Computed values

C₁₄H₃₀Cl₂N₄O₈ (No. 1)
functional: rVV10
average volume per atom: 8.3 Å³/atom
experimental value: volume 8.63 Å³/atom (293 K, diffraction)

RuCo2NiGe2 (P3m1)
functional: DFT-r2SCAN
near-Fermi-level density of states (DOS, window half-width ≈ 0.2 eV): 0.752 states/eV per atom
spin polarization near the Fermi level: -21.72 %
maximum spin magnetic moment on a single atom: 1.251 μB

RbBrF2 (R-3m)
functional: DFT-r2SCAN
effective mass of electrons: 1.16 m_e

C8H5NiS5 (P21), at 6 GPa
functional: r²SCAN+rVV10
average volume per atom: 11.1 Å³/atom
experimental value: C8H5NiS5 (P21) at ambient pressure: volume 14.36 Å³/atom (293 K, diffraction)

YPd2Al (P63/mmc)
functional: PET-OMAD-S (machine-learned potential)
average volume per atom: 18.2 Å³/atom

AsO₂ (No. 53), P = 1.5 GPa
functional: rev-vdW-DF2
computed band gap: 0.00 eV

TiCrFe₂Ir₂Al₂ (No. 115)
functional: DFT-PBEsol
remark: not the ground state
net spin moment: 0.25 μB per atom

Al₈C₂S₇O (No. 8), under biaxial strain of +1.5% in the (010) plane
functional: DFT-r2SCAN
average volume per atom: 19.0 Å³/atom

HfFe₂ (No. 227), up-up-down-down spin configuration
functional: TM
near-Fermi-level density of states (DOS, window half-width ≈ 0.2 eV): 1.185 states/eV per atom
maximum spin magnetic moment on a single atom: 1.189 μB
total energy with respect to the ferromagnetically initialised state: 181.0 meV per Fe atom

ordered Cs₀.₅Rb₀.₅LiS₀.₅Se₀.₅ (No. 38)
functional: DFT-PBEsol
remark: doubtful
hole effective mass (harmonic mean over directions): 1.177 m_e

PbSi₉C₂ (No. 156)
functional: r²SCAN+rVV10
volumetric mass density: 3.522 g/cm^3
mean distance to the closest neighbouring atom: 2.192 Å
a-axis lattice constant: 3.795 Å
length of lattice vector c: 18.30 Å
mean distance d_avg of the 4 nearest atoms from the Pb site: 2.575 Å

YbMn2Sn2 (I4/mmm)
functional: DFT-PBEsol
remark: not the ground state; 4f moments left out
near-Fermi-level density of states (DOS, window half-width ≈ 0.2 eV): 0.691 states/eV per atom
spin polarization near the Fermi level: -40.53 %
maximum spin magnetic moment on a single atom: 2.548 μB

MgZnGeO₄ (No. 8), lattice parameters set to MgZnHfO₄ values
functional: DFT-r2SCAN
remark: doubtful: a control may not isolate what it is meant to, or may not be quite as described
median optical transition energy: 8.669 eV

NaAuC₂ (No. 123), under biaxial strain of -1% in the (001) plane
functional: PET-MAD-S 1.6 (machine-learned potential)
average volume per atom: 17.6 Å³/atom

Ca₃Ag₄In₂ (No. 12), -1.2% strain applied along the [100] axis
functional: SevenNet-l3i5 (machine-learned potential)
average volume per atom: 24.8 Å³/atom

Ag3BrI2 (Imm2)
functional: DFT-PBEsol
hole effective mass (harmonic mean over directions): 0.401 m_e
modulus of rigidity (Hill average): 5.66 GPa
isotropic Young's modulus in the Voigt–Reuss–Hill (VRH) scheme: 16.10 GPa
Poisson's ratio (Voigt–Reuss–Hill average): 0.423
polycrystalline P-wave velocity: 2.724 km s⁻¹